First-principles data

BiGaTe$_{3}$ (Cmc2$_{1}$) / HSE06+D3(BJ) / calculated electronic band gap: 1.25 eV
W$_{3}$V (Cmcm) / PBEsol / ρ: 16.67 g/cc / nearest-neighbor distance averaged over all atoms: 2.668 Å / lattice parameter a: 8.754 Å / unit-cell edge length b: 8.812 Å / cell parameter along the c axis: 3.111 Å / average of the 14 shortest interatomic distances from the W site: 2.873 Å
GaAl$_{2}$P$_{3}$ (C222$_{1}$) / SCAN (remark: doubtful: it includes the strain energy of another functional's geometry) / ΔH$_{f}$: -0.65 eV per atom
KIrS$_{2}$ (P$\bar{3}$m1) / SevenNet-l3i5 (machine-learned potential) / C44: 19.13 GPa / Poisson's ratio ν$_{H}$ in the Hill approximation: 0.323 / longitudinal wave velocity of the polycrystalline aggregate: 4.081 km/s / polycrystalline transverse sound velocity: 2.088 km/s / θ$_{D}$^el: 252.5 K
L12 Fe$_{3}$Ga / MACE-MPA-0 (machine-learned potential) / ΔH$_{f}$: -0.09 eV per atom
CaRhNiGa$_{2}$ (I$\bar{4}$m2) / r2SCAN / phonon-limited in-plane resistivity ρ$_{ab}$ at 300 K: 21.53 μΩ·cm / phonon-limited electrical resistivity ρ$_{c}$ at 300 K: 12.28 μΩ·cm / dimensionless electron–phonon coupling λ$_{el}$-ph: 0.312 / conduction-electron mean free path at 300 K: 8.799 nm
Sr$_{2}$ScSbO$_{6}$ (I4/m), (110) plane strained biaxially by -0.8% / r2SCAN / E$_{strain}$: 1.846 meV/atom / mean in-plane normal stress in the tension-positive convention: -2.885 GPa
Cu$_{2}$InAlSeS$_{3}$ (P1) / GAM / lowest Γ-point phonon frequency excluding acoustic modes (imaginary reported as negative): 56.76 cm-1
Al$_{5}$P$_{2}$As$_{3}$ (I$\bar{4}$m2) / PBEsol / orientationally averaged effective hole mass (harmonic average): 0.297 m_0 / polycrystalline shear modulus in the Voigt-Reuss-Hill approximation: 41.84 GPa / VRH Young's modulus: 106.5 GPa / C11: 142.6 GPa / C12: 32.88 GPa
MgTe (F-43m), -2.4% uniaxial strain along [001] / r2SCAN / volume: 33.5 A^3/atom; vs expt.: unstrained MgTe (P63mc): volume = 33.00 Å³/atom (diffraction)
Zn2PN3 (Cmc21), +1% biaxial strain in the (010) plane / r2SCAN (remark: without LO-TO splitting) / highest-frequency Γ mode without LO–TO splitting: 978 cm-1
Heusler MnCo$_{2}$Si, (110) in-plane biaxial strain of +4.5%, no out-of-plane cell relaxation / SCAN / density of states N(E) averaged over approximately E$_{F}$ ± 0.2 eV: 0.336 states/eV per atom / Fermi velocity averaged over the Fermi surface: 5.038 10⁵ m/s / spin polarization P close to the Fermi level: 81.10 % / maximum spin magnetic moment on a single atom: 3.274 μ_B; vs expt.: unstrained MnCo2Si (L21, Fm-3m): ordered moment = 3.6 μB (for Mn)
Ag2ZnSiS4 (I-4), +1.6% uniaxial strain along [110] / HSE06 (remark: without LO-TO splitting) / highest-frequency Γ mode without LO–TO splitting: 504 cm-1
Tl$_{3}$BiSe$_{3}$ (R3m) / TPSSh / calculated smallest direct gap: 1.174 eV
BaSrF4 (P4/mmm) / HSE06+BSE / lowest direct exciton binding energy: 1.333 eV / first bright exciton energy E$_{X}$: 7.526 eV / refractive index at 589 nm including excitonic effects: 1.592
SnTiO$_{3}$ (P2$_{1}$/m) / TASK / orientationally averaged effective hole mass (harmonic average): 1.163 m_0